Simulation summary

crystal; space group; system; measured; theory; remark; result
rhombohedral Y5Hf3As8; R-3m; substitutional Ge on the As site (Ge_As) (next to 3 Hf and 3 Y), site fraction 1/16; -; TM; -; density of states within about 0.4 eV of the Fermi energy 0.285 states/eV per atom
tetragonal AgNi5Te8; I-4m2; neutral Ni-site vacancy (V_Ni) (6-fold site), 28-atom host supercell; -; GGA-PBEsol; -; density of states within about 0.4 eV of the Fermi energy 0.635 states/eV per atom
hexagonal Zr3GaN2; P6_3/mmc; substitutional Zn on the Ga site (Zn_Ga), site fraction 1/6; -; r2SCAN+SOC; -; density of states within about 0.4 eV of the Fermi energy 0.444 states/eV per atom
rhombohedral Sn3Ge11; R3m; substitutional In on the Sn site (In_Sn) (site 2 of 3), site fraction 1/9; -; rSCAN; -; density of states within about 0.4 eV of the Fermi energy 0.097 states/eV per atom
monoclinic Hf6NbC4N3; Cm; neutral Hf-site vacancy (V_Hf) (site 5 of 6), 42-atom host supercell; -; HSEsol; doubtful: the cells may differ in a second way, such as a distortion that only some of them made, so their differences needn't come from the stated change; density of states within about 0.4 eV of the Fermi energy 0.149 states/eV per atom
cubic Zr4Bi3; I-43d; neutral Bi-site vacancy (V_Bi), 28-atom host supercell; -; r²SCAN; -; density of states within about 0.4 eV of the Fermi energy 0.738 states/eV per atom
hexagonal Zr3FeAl3Si2; P-62m; -; -; GGA-PBEsol; -; density of states within about 0.4 eV of the Fermi energy 0.650 states/eV per atom
monoclinic Hf2Zr2Al2C5; Cm; -; -; LDA; -; density of states within about 0.4 eV of the Fermi energy 0.317 states/eV per atom
tetragonal ZrS (zirconium monosulfide); P4/nmm; -; -; TM; -; density of states within about 0.4 eV of the Fermi energy 0.600 states/eV per atom
hexagonal ScCu5; P6/mmm; substitutional Pd on the Cu site (Pd_Cu) (6-fold site), Pd doping level: 3.33%; -; vdW-DF3-opt1; -; density of states within about 0.4 eV of the Fermi energy 0.565 states/eV per atom
tetragonal LaCu2BiO2Te2; P4mm; substitutional Mg on the Bi site (Mg_Bi), site fraction 1/4; -; GGA-PBEsol; -; density of states within about 0.4 eV of the Fermi energy 0.169 states/eV per atom
Nb2Se3Te; P-6m2; neutral Te-on-Se antisite (site 1 of 3), 36-atom cell; -; HSE06+D3(BJ); -; density of states within about 0.4 eV of the Fermi energy 0.670 states/eV per atom
hexagonal Ti6CuGa2; P-62m; -; -; BEEF-vdW; -; density of states within about 0.4 eV of the Fermi energy 1.205 states/eV per atom
monoclinic YAg7Al5; C2; -; -; GGA-PBEsol; -; density of states within about 0.4 eV of the Fermi energy 0.294 states/eV per atom
monoclinic La7RuPt4; Cm; substitutional Au on the Pt site (Au_Pt) (site 4 of 4), site fraction 1/12; -; HSE; -; density of states within about 0.4 eV of the Fermi energy 0.616 states/eV per atom
anti-CdI2-type dititanium monoxide; -; -; -; r²SCAN; -; density of states within about 0.4 eV of the Fermi energy 0.360 states/eV per atom
Cu3Au-type TaIr3; -; substitutional Mn on the Ta site (Mn_Ta), site fraction 1/8; -; r2SCAN+rVV10; -; "density of states within about 0.4 eV of the Fermi energy 0.456 states/eV per atom; spin polarization near the Fermi level 15.20 %; total spin magnetic moment of the cell 3.832 μB; maximum local spin moment 3.925 μB"
Fe2P-type Pt2Ge; -; substitutional Mg on the Ge site (Mg_Ge) (site 1 of 2), Mg doping level: 16.7%; -; GGA-PBEsol; -; density of states within about 0.4 eV of the Fermi energy 0.371 states/eV per atom
MnCo2Ge; Fm-3m; -; ordered moment = 3.25 μB (for Mn, XMCD); LDA; -; "density of states within about 0.4 eV of the Fermi energy 0.495 states/eV per atom; spin polarization near the Fermi level 29.22 %; maximum local spin moment 2.910 μB"
cubic TaMo15; Pm-3m; -; -; vdW-DF2; -; density of states within about 0.4 eV of the Fermi energy 0.630 states/eV per atom
tetragonal YNi2GeP; I4mm; -; -; r²SCAN; -; density of states within about 0.4 eV of the Fermi energy 0.493 states/eV per atom
Ni6Sn7Bi; Pm; Pb substituting for Sn (site 5 of 7), 1 in 14; -; AM05; -; density of states within about 0.4 eV of the Fermi energy 0.462 states/eV per atom
Hf2Co6B; P4/mmm; Zr substituting for Hf, 1 in 8; -; HISS; doubtful: it relaxed to a cell whose proportions differ from the given one's by over 8%; "density of states within about 0.4 eV of the Fermi energy 0.262 states/eV per atom; spin polarization near the Fermi level 22.30 %; total spin magnetic moment of the cell 34.24 μB; maximum local spin moment 1.901 μB"
hexagonal Ta2VCo3; P6_3/mmc; -; -; GGA-PBEsol; -; density of states within about 0.4 eV of the Fermi energy 1.154 states/eV per atom